DFT results

- ScGaAl2O6 in R3, neutral vacancy on the Al sublattice (VAl) (site 1 of 2), 40-atom supercell, referenced to the pure elements: r2SCAN meta-GGA formation enthalpy 12.89 eV
- ThScAs2 in P4/mmm: rev-vdW-DF2 mean atomic volume 24.5 Å³/atom
- MoSTe, Br substituting for Te in a sheet, 1 in 12: DFT-LDA (remark: doubtful) net spin magnetization integrated over the cell 0.000 μB, maximum local spin moment 0.000 μB
- HfNbS4 in P-3m1, V substituting for Nb, 1 in 4: PBE+D3(BJ) density of electronic states g(E) within roughly 0.4 eV on either side of the Fermi level 0.325 states/eV per atom, spin polarisation of the electronic states near the Fermi level 20.13 %, maximum local spin moment 1.413 μB
- ScGaN2 in R-3m, (10-10) facet, 3.6 Å thin film: DFT (PBEsol) E_surf 1.79 J m⁻²
- MnS in R-3m, Fe on the Mn site (FeMn), 1/14 substitution: optB88-vdW net spin magnetization integrated over the cell 1 μB, maximum local spin moment 4.264 μB
- IrCo, (001) film, about 9 Å thick ({311} on the underlying cubic axes), with Pt for the outermost Ir: DFT (PBEsol) (remark: doubtful) magnetic moment 1.01 Bohr magnetons per atom
- HInO2 in Pmn21, (100) facet, 8.1 Å thin film: PBE0@PBE calculated band gap 4.10 eV; vs lab value: HInO2 (Pmn21): optical gap 3.7 eV (at an unstated temperature, by diffuse reflectance, on a powder)
- GaAlPSb in P3m1: PET-OMat-S (machine-learned potential) Hill shear modulus 28.65 GPa, polycrystalline Young's modulus (Hill) 73.76 GPa, elastic modulus C11 96.04 GPa, elastic modulus C12 40.65 GPa, elastic modulus C13 30.38 GPa, elastic modulus C33 126.4 GPa
- TiNbRu2 in Fm-3m, (110) surface, 6.6 Å film: r2SCAN meta-GGA E_surf 2.33 J m⁻²
- Ag2Ni3Sn2 in Cm, (010) facet, 4.0 Å thin film: DFT (PBEsol) density of electronic states g(E) within roughly 0.2 eV on either side of the Fermi level 0.904 states/eV per atom
- Cs2MgTiBr6 in P-3m1: optB88-vdW magnetic moment 0.20 Bohr magnetons per atom
- SnPtS4 in C2/m, As on the S site (AsS) (next to 2 Pt and 1 Sn), 1/24 substitution: r2SCAN+D3(BJ) net spin magnetization integrated over the cell 0.999 μB, maximum local spin moment 0.228 μB
- 4H-BaRuO3, neutral vacancy on the Ru sublattice (VRu), periodic cell with 40 atoms: r2SCAN meta-GGA (remark: doubtful) density of electronic states g(E) within roughly 0.4 eV on either side of the Fermi level 0.595 states/eV per atom
- VCo3 in I4/mmm: PET-OMat-S (machine-learned potential) E_f -0.12 eV per atom
- AuIn in P4/mmm, (110) facet, 5.3 Å thin film: r2SCAN meta-GGA calculated band gap 0.00 eV; vs lab value: bulk AuIn (phase not stated): band gap 0 eV (a metal, no gap)
- BaSrHfTiO6 in Cm: DFT (PBE) mean atomic volume 13.6 Å³/atom
- NaLi3InVO6 in P1: DFT (PBEsol) average distance from Na to its 4 nearest neighbors 2.384 Å
- TaMn2 in P63/mmc: DFT (PBEsol) E_f -0.28 eV per atom; vs lab value: formation enthalpy -43.51 kJ/mol (C14 Laves, MgZn2-type, high-temperature direct synthesis calorimetry)
- Ru3PtO8 in Cmmm: DFT (PBEsol) (remark: doubtful: the average over energy may be far from the value at the Fermi level itself, and can even change the other way) density of electronic states g(E) within roughly 0.4 eV on either side of the Fermi level 0.512 states/eV per atom
- WSSe in R3m, sheet, 1 layer: DFT-LDA (remark: doubtful) CBM depth below vacuum 4.25 eV
- CsRbGeF6 in F-43m, (110) facet, 6.4 Å thin film: SevenNet-l3i5 (machine-learned potential) E_surf 0.13 J m⁻²
- WNbGeSi3 in Pm: DFT (PBEsol) average distance from Nb to its 10 nearest neighbors 2.688 Å
- full-Heusler MnNi2Al: DFT (PBEsol) magnetic moment 1.02 Bohr magnetons per atom
- Ge4Si in I-4m2, neutral Ge vacancy (site 2 of 5), 50-atom cell, Si-rich: PET-OMat-S (machine-learned potential) formation enthalpy 2.88 eV
- Sn2SSe3 in P2/m: PBE+D3(BJ) E_f -0.40 eV per atom
- LiFeP in P4/nmm, Cu on the Fe site (CuFe), 1/8 substitution: DFT (PBEsol) a 3.665 Å, c 5.875 Å, mean distance between the dopant and its 4 nearest neighbours 2.310 Å, relative change in volume per atom 0.416 %
- AlN in Fm-3m, (001) facet, 8.1 Å thin film: DFT (PBEsol) VBM depth below vacuum 4.89 eV; vs lab value: AlN (P63mc): ionisation energy 9.5 eV (air-exposed epitaxial film, unchanged after sputter and anneal, synchrotron ARUPS)
- Al4P3As in R3m, (11-20) facet, 7.8 Å thin film: HSE06 hybrid DFT CBM depth below vacuum 4.13 eV
- B2 AlPt in Pm-3m: DFT (PBEsol) E_f -0.94 eV per atom; vs lab value: AlPt (P213): formation enthalpy -199.9 kJ/mol (quoted from the de Boer and Pretorius compilations)
- Mg3LiAu2 in P-3m1: r2SCAN meta-GGA (remark: doubtful: it includes the strain energy of another functional's geometry) mixing enthalpy with respect to Pm-3m MgAu and Pm-3m MgLi -124.2 meV/atom
- defect chalcopyrite ZnIn2Se4, neutral O interstitial defect (O(i)), biaxially strained by -1% in the (001) plane, cell of 35 atoms: DFT (PBE) greatest distance moved by any host atom 0.512 Å